First-principles data

compound, symmetry, system, functional, remark, result, lab value
gamma-TiCu, -, at p = 8 GPa, DFT-PBEsol, -, density of states within about 0.2 eV of the Fermi level 0.585 states/eV per atom; mean Fermi velocity 3.917 10⁵ m/s, -
Cs2CuSbF6, P4/mmm, at p = 2.5 GPa, AM05, -, volume 17.9 Å³ per atom, -
α-BeCl2, Ibam, -, PBE+D3(BJ), doubtful, volume 22.1 Å³ per atom, volume = 22.58 Å³/atom (diffraction)
K2CrF5, C2/m, -, PBE+U, -, largest spin moment on one atom 2.900 μB, -
Pt2Si3C3Sn2, P3m1, -2.4% biaxial strain in the (11-20) plane, optB86b-vdW, -, calculated band gap 0.00 eV, -
ZnScAlO4, Imma, on the lattice of ZnGaAlO4, MACE-MPA-0+D3(BJ) (machine-learned potential), -, shear modulus (Hill average) 76.40 GPa; Young's modulus (Hill average) 207.1 GPa; Poisson's ratio (Hill average) 0.356; longitudinal speed of sound in a polycrystal 8.489 km/s; transverse speed of sound in a polycrystal 4.019 km/s; elastic Debye temperature 622.9 K, -
AgHg2N, P4/mmm, -, SevenNet-0 (machine-learned potential), -, elastic constant C11 1.19 GPa; elastic constant C12 79.02 GPa; elastic constant C13 18.17 GPa; elastic constant C33 72.27 GPa; elastic constant C44 -5.68 GPa, -
Ga2AlN2P, P3m1, -, PET-MAD-S 1.6 (machine-learned potential), -, shear modulus (Hill average) 72.04 GPa; Young's modulus (Hill average) 185.2 GPa; elastic constant C11 229.3 GPa; elastic constant C12 90.30 GPa; elastic constant C13 94.78 GPa; elastic constant C33 282.2 GPa, -
Bi2Se3O10, C2/c, "-3.6% (001) biaxial strain, out-of-plane dimension fixed", DFT-PBE, -, "energy relative to the unstrained cell 9.704 meV/atom; mean in-plane stress, positive in tension -2.636 GPa", -
GeSi2O6, C2, -0.8% strain applied along the [001] axis, PET-OMAD-S+D3(BJ) (machine-learned potential), -, volume 12.5 Å³ per atom, -
BaRu2, P6/mmm, -, DFT-PBEsol, -, density of states within about 0.2 eV of the Fermi level 0.946 states/eV per atom; mean Fermi velocity 3.579 10⁵ m/s, -
cubic BaZrO3, Pm-3m, +1.6% strain applied along the [111] axis, DFT (LDA), -, calculated smallest direct gap 3.216 eV, "unstrained BaZrO3 (cubic perovskite, Pm-3m): smallest direct gap = 4.89 eV (UV-visible transmittance)"
ordered In0.5Al0.5P0.5Sb0.5, R3m, -2.4% isotropic strain within the (0001) plane, DFT-PBEsol, -, "energy relative to the unstrained cell 10.44 meV/atom; mean in-plane stress, positive in tension -2.492 GPa", -
SnSi6C7, R3m, +4.5% shear strain between [0001] and [1-100], DFT (LDA), -, calculated band gap 0.59 eV, -
RbFe2P6O18, P-1, -, PBE+U, -, energy of formation -2.53 eV per atom, -
ordered In0.75Al0.25P, P-43m, +1.2% isotropic strain within the (001) plane, DFT-r2SCAN, -, volume 24.6 Å³ per atom, -